| crystal | space group | system | experimental value | theory | remark | result |
|---|---|---|---|---|---|---|
| hexagonal lanthanum oxysulfide | P3̄m1 | - | - | an optimally tuned hybrid with spin-orbit coupling | - | calculated energy band gap 4.8 eV |
| BiTeSe | C2/m | - | - | r²SCAN+rVV10 | - | net spin moment 0.0 μB per atom |
| Sc₄HfN₄ | R3̄m | - | - | G₀W₀@r²SCAN | - | G0W0 electron lifetime at 2 eV 3.6 fs; mean free path for inelastic scattering of 2 eV electrons at the G0W0 level 1.4 nm; mean free path for inelastic scattering of 5 eV electrons at the G0W0 level 0.3 nm; G0W0 hole lifetime at 2 eV 2.7 fs; hole IMFP at 2 eV (G0W0) 0.5 nm |
| zuktamrurite (iron diphosphide) | - | - | - | r²SCAN+rVV10 | - | net spin moment 0.0 μB per atom |
| ZnBeSe₂ | I4̄2d | - | - | r²SCAN | - | ΔHf -0.9 eV per atom |
| KCrV2O7 | P2/c | - | - | r²SCAN+U | - | MFP above which phonons contribute half of κL at room temperature from the Boltzmann transport equation with r²SCAN+U 17.8 nm; Γ_4ph/Γ_total of heat-carrying phonons at room temperature (r2SCAN+U, BTE) 12.9 % |
| boron carbide (B₄C) | Cm | - | - | a calculation of effective masses (r²SCAN on HSE06's structure, without spin-orbit coupling) | - | energy separation between the CBM and the opposite-spin conduction band edge 0.00 eV; CB to CB+1 separation ΔE at the CBM k-point 1.00 eV; minimum VB1–VB2 splitting over states near the VBM 1.15 eV; effective hole mass mh* along the direction of smallest mass 0.37 m0; effective hole mass mh* along the direction of largest mass 1.26 m0; depth of the highest opposite-spin valence state below the valence band maximum 0.00 eV |
| GaAl2N3 | Cmc21 | - | GaAl2N3 (alloy, P63mc): band gap 4.87 eV (film, optical transmittance and reflectance) | G0W0 with spin-orbit coupling | - | calculated energy band gap 5.4 eV |
| strontium zinc niobate (Sr₃ZnNb₂O₉) | P3̄m1 | - | - | r²SCAN | - | volume per atom 13 Å³ per atom |
| EuTb2S4 | I-42d | - | - | r²SCAN | - | K0 72 GPa |
| Y₂MgGa₂ | P4/mbm | - | - | r²SCAN | - | ΔHf -0.6 eV per atom |
| Sc2O2Se | P63/mmc | (21-30) surface | - | r²SCAN | - | surface energy γ 0.9 J/m^2 |
| Mg₃TcN₄ | P2/c | - | - | r²SCAN | - | volume per atom 10 Å³ per atom |
| ordered Mg₀.₅Hg₀.₅Te | I4̄2d | carriers: holes | - | a model fitted to full electron-phonon transport (PBEsol, on bands fitted to HSE06's, with spin-orbit coupling) | - | p-type PF_max (averaged over directions, model fitted to full electron-phonon matrix elements) 11 μW/(cm K²) |
| CuBC4N4 | P-43m | - | - | r²SCAN+rVV10 | - | ε(0) 3 |
| Fe₆CoGe | R3̄m | - | - | r²SCAN | - | crystallographic density Dx 8.20 g/cc; ΔE vs. competing phases 20 meV atom⁻¹; energy of cohesion 4.66 eV per atom; DOS at the Fermi level 0.54 per eV per atom |
| NaAl₅Ti₂O₁₂ | Pbam | - | density 3.6 g/cm³ (single crystal, X-ray density, Weissenberg X-ray diffraction) | r²SCAN | - | crystallographic density Dx 3.64 g/cc; ΔE vs. competing phases -6 meV atom⁻¹; energy of cohesion 6.36 eV per atom |
| K₂MgGeTe₄ | I4̄2m | - | - | AMSET (on HSE06's bands) | - | electron drift mobility in the photodiode 48.2 cm² V⁻¹ s⁻¹; mobility μp of holes in the photodiode material 13.0 cm² V⁻¹ s⁻¹ |
| Li4Ni(PO4)2 | P21/c | - | - | r²SCAN+U | the magnetic order is undecided | net spin moment 0.0 μB per atom |
| HoRuSi2 | P21/m | (010) surface | - | r²SCAN | - | surface energy γ 1.6 J/m^2 |
| MgTa₄VO₁₂ | P1 | - | - | r²SCAN+U | - | crystallographic density Dx 7.58 g/cc; ΔE vs. competing phases 65 meV atom⁻¹ |
| NdIrSi3 | I4mm | - | - | r²SCAN, from the optical spectrum | - | Drude plasma frequency 4.11 eV |
| ErInO3 | P63cm | - | - | r²SCANh | - | volume per atom 14 Å³ per atom |
| AgHgSbSe₂ | P2₁/m | - | - | HSE | - | calculated energy band gap 0.4 eV |